formula  symmetry  expt.  theory  result
LiF  Fm-3m, No. 225  zone-centre TO phonon 307 cm⁻¹ (cubic)  BLYP  TO phonon at Γ 245 cm⁻¹
B-type Sm2O3  -  formation enthalpy -1823 kJ/mol (powder, 298.15 K, assessed combustion and solution calorimetry)  DFT-PBEsol  formation energy -3.48 eV per atom
spinel CdFe2O4  -  a = 8.69 Å (cF56)  DFT-r2SCAN  lattice constant a 8.713 Å
cerussite (PbCO3)  Pnma  a = 6.147, b = 5.183, c = 8.499 Å (diffraction, on the paper's own axes)  optB86b-vdW  lattice constant a 6.080 Å; lattice constant b 5.208 Å; lattice constant c 8.520 Å
Li2SO4·H2O  P21, No. 4  -  DFT-PBEsol  electronic permittivity 2.29
GdAl2  Fd-3m, No. 227  -  BEEF-vdW  volume 20.7 Å³ per atom
CsCl-type TmAu  Pm-3m  volume 21.80 Å³/atom (diffraction)  r2SCAN+D4  volume 21.6 Å³ per atom
OsGe2  C2/m, No. 12  -  r2SCAN0  calculated least direct gap 1.64 eV
Ca2AlTaO6  P21/c  -  r2SCAN+D4  formation energy -3.41 eV per atom
La3Te4  I-43d, No. 220  volume 31.79 Å³/atom (diffraction)  r2SCAN+rVV10  volume 32.2 Å³ per atom
La3Si2  P4/mbm, No. 127  -  RPBE  net magnetic moment 0.00 μB per atom
Lu5In3  P63/mcm, No. 193  -  r2SCAN0  volume 27.1 Å³ per atom
fluorite CdF2  Fm-3m, No. 225  formation enthalpy -700.4 kJ/mol, or -2.42 eV/atom (298 K, fluorine bomb calorimetry)  DFT-PBE  formation energy -2.17 eV per atom
alpha-Zn3P2  P42/nmc, No. 137  a = 8.113, c = 11.473 Å (tetragonal)  r2SCAN+rVV10  lattice constant a 7.998 Å; lattice constant c 11.288 Å
Ru2MnGe  Fm-3m, No. 225  ordered moment 3.8 μB (for Mn, neutron diffraction)  PBE+D3  spin moment of Mn 2.96 μB
α-GeS  -  formation enthalpy -69 kJ/mol (orthorhombic)  r2SCAN+rVV10  formation energy -0.28 eV per atom